First-principles data

Formula  Symmetry  System  Theory  Result  measured
GaAl4SbAs4  Imm2  -  hybrid DFT (HSE06)  calculated smallest direct gap 1.488 eV  -
chalcopyrite AgAlSe2  I-42d  +1.6% uniaxial strain along [110]  r2SCAN0  calculated smallest direct gap 3.271 eV; median energy of the optical transitions 7.571 eV  unstrained AgAlSe2 (I-42d): band gap = 2.55 eV
Ag₂KPCl₆  #146  -  M06-HF  calculated smallest direct gap 9.425 eV  -
ZnMgNa₂F₆  #146  -  evGW0@r2SCAN  calculated smallest direct gap 10.34 eV  -